First-principles data

Crystal & Symmetry & Case & Theory & Remark & ω_max(Γ) [cm⁻¹] & observed \\
\hline
trigonal Zn2HgTe3 & P3m1 & applied [1-100]–[11-20] shear of +1.2% & HSE06 & without LO-TO splitting & 184 & - \\
rhombohedral SrNaP & R-3m & - & PET-OMat-S (machine-learned potential) & without LO-TO splitting & 255 & - \\
CaCuO2 & P4/mmm & - & rev-vdW-DF2 & without LO-TO splitting & 592 & CaCuO2 (infinite-layer, P4/mmm): highest zone-centre phonon = 573 cm⁻¹ (film, 300 K, infrared reflectivity) \\
orthorhombic ordered Cs0.25K0.75Cl & Cmmm & under biaxial strain of +4.5% in the (010) plane, other dimensions fixed & HSE06 & without LO-TO splitting & 145 & - \\
cubic RhRbCs2Cl6 & Fm-3m & applied [110]–[001] shear of +4.5% & PBEsol & without LO-TO splitting & 331 & - \\
TeAsCl & P63mc & -2.4% uniaxial strain along [1-100] & r2SCAN+D3(BJ) & without LO-TO splitting & 267 & - \\
trigonal Zn2Ni2NbTi & P-3m1 & [1-100] axis strained uniaxially by +1% & PBEsol & without LO-TO splitting & 319 & - \\
tetragonal CrSr2O2Cl2 & I4/mmm & - & SevenNet-l3i5 (machine-learned potential) & not the ground state; without LO-TO splitting & 600 & - \\
monoclinic Mo2CrNa3O6 & C2/m & - & PBEsol & not the ground state; doubtful: the cells may be in different spin or electronic states, so their differences needn't come from the stated change; without LO-TO splitting & 614 & - \\
VPt3 & Pm-3m & -3% uniaxial strain along [001] & GAM & without LO-TO splitting & 216 & - \\
tetragonal MgCa4 & I4/m & - & PET-OMAD-S (machine-learned potential) & without LO-TO splitting & 173 & - \\
rhombohedral Hg4MgSeTe4 & R3m & - & r2SCAN & without LO-TO splitting & 290 & - \\